Computed values

## HfCo2 intermetallic (Fd-3m, No. 227)
LDA results
net magnetic moment: 0.0 μB/atom

## Ni6GaAl intermetallic (P4/mmm, No. 123)
PBEsol results
spin polarisation near the Fermi level: -39.97 %
largest spin moment on one atom: 0.247 μB

## aluminum gallium phosphide Al5GaP6 (P31m, No. 157), +0.8% (0001) biaxial strain
PBE results
strain normal to the (0001) plane: -0.365 %

## scandium barium copper oxide Sc2Ba2CuO6 (I4/mmm, No. 139)
MACE-MPA-0 (machine-learned potential) results
lowest optical phonon at the zone centre (negative if imaginary): -270.3 cm⁻¹

## Pb2Ge5Si5 (P3m1, No. 156)
PET-OMat-S (machine-learned potential) results
volume: 25 Å³/atom

## InGaTe2 (P4/ncc)
vdW-DF-cx results
remark: doubtful: it includes the strain energy of another functional's geometry
energy relative to the P3m1 structure: -22.02 meV/atom

## Ca4Fe3B2C3 (C2/m, No. 12)
PBE results
net magnetic moment: 0.5 μB/atom

## SrGa2In2 intermetallic (Imm2, No. 44), -0.8% (010) biaxial strain
SevenNet-l3i5 (machine-learned potential) results
energy relative to the unstrained cell: 0.340 meV/atom
mean in-plane stress, positive in tension: -0.269 GPa

## Ga2Al2NP3 (Pm, No. 6)
PBE results
energy relative to the C2 order: 1.043 meV/atom

## cubic perovskite caesium germanium bromide
r2SCAN results
volume: 34 Å³/atom

## MgZnO2 (P4/mmm), +3% biaxial strain in the (001) plane, other dimensions held
rigid-ion Morse (force field) results
remark: without LO-TO splitting
highest zone-center phonon frequency: 628 cm-1

## In5PNSb3 (R3m)
PET-MAD-S 1.6 (machine-learned potential) results
bulk modulus: 51 GPa

## indium gallium aluminum nitride InGaAl2N4 (Cm, No. 8)
LDA results
volume: 12 Å³/atom

## cadmium zinc oxide CdZn3O4 (Cm, No. 8), at a pressure of 12 GPa
PBE results
computed smallest direct gap: 0.382 eV
experimental value: CdZn3O4 (alloy, P63mc): band gap = 2.46 eV (film, near-band-edge luminescence)

## tantalum niobium sulfide TaNbS5 (Amm2, No. 38), at a pressure of 6 GPa
PBE results
density of states within about 0.2 eV of the Fermi level: 0.563 states/eV per atom

## lanthanum lutetium aluminum oxide LaLuAl2O6 (I-42m, No. 121)
PBE+D4 results
mean electron effective mass: 0.66 m_e

## tantalum niobium vanadium oxide TaNb2VO10 (Amm2, No. 38)
r2SCAN results
remark: doubtful
hole mass (harmonic mean over directions): 2.592 m_e

## Ti2CN (P-3m1), +0.75% uniaxial strain along [0001]
MACE-MPA-0 (machine-learned potential) results
energy relative to the unstrained cell: 0.836 meV/atom
uniaxial stress, positive in tension: 3.624 GPa

## Y2Re4GaGeC2 (Amm2, No. 38)
SCAN results
density of states within about 0.2 eV of the Fermi level: 0.381 states/eV per atom

## EuPdCdHg intermetallic (F-43m, No. 216), at the lattice parameters of EuPdCdZn
PBEsol results
mean distance to the nearest neighbour: 2.957 Å
mean distance from the Hg site to its 8 nearest neighbours: 2.957 Å

## hafnium titanium molybdenum nitride Hf2Ti3Mo3N8 (Pm, No. 6), at a pressure of 15 GPa
PBE results
lattice constant a: 5.998 Å
lattice constant b: 3.008 Å
lattice constant c: 8.833 Å
density: 9.382 g/cm³
mean distance to the nearest neighbour: 2.082 Å
shortest distance from N to its first shell of neighbours: 2.037 Å

## Li3In intermetallic (Fm-3m, No. 225)
PBE results
density of states within about 0.2 eV of the Fermi level: 0.400 states/eV per atom
mean Fermi velocity: 8.468 10⁵ m/s

## strontium calcium sulfide SrCaS2 (P4/mmm, No. 123)
PBEsol results
remark: doubtful
mean electron effective mass: 0.40 m_e

## D022 tantalum trialuminide, at a pressure of 4 GPa
PBEsol results
change in volume: -2.681 %

## silicon dioxide (SiO2) (P1, No. 1), biaxially strained by +1% in the (001) plane, cell otherwise fixed
non-SCC DFTB (tight binding) results
energy relative to the unstrained cell: 1.462 meV/atom
mean in-plane stress, positive in tension: 1.447 GPa

## Zn2SiGeAs4 (Pc, No. 7)
MS2 results
remark: doubtful
mean electron effective mass: 0.27 m_e

## titanium orthosilicate (TiSiO4) (C2, No. 5)
r2SCAN results
computed smallest direct gap: 3.988 eV

## lead aluminum tantalum oxide Pb2AlTaO6 (P4/mmm, No. 123), -0.5% (001) biaxial strain
PBE results
hole mass (harmonic mean over directions): 0.517 m_e
energy relative to the unstrained cell: 0.772 meV/atom
mean in-plane stress, positive in tension: -1.735 GPa

## MgHg2S2Se (P3m1, No. 156)
revTPSS results
remark: doubtful: it includes the strain energy of another functional's geometry
formation energy: -0.5 eV/atom

## purple gold (AuAl2), at a pressure of 5 GPa
PBEsol results
density of states within about 0.2 eV of the Fermi level: 0.294 states/eV per atom
mean Fermi velocity: 11.02 10⁵ m/s
Drude plasma energy (mean over directions): 7.708 eV
resistivity times mean free path, ρλ (mean over directions): 9.926 10⁻¹⁶ Ω m²

## TiSn4S10 (P-3m1)
PBE+D3(BJ) results
remark: doubtful
mean electron effective mass: 0.99 m_e

## RuIr intermetallic (P4/mmm, No. 123), +2.25% (001) biaxial strain
PBEsol results
volume: 14 Å³/atom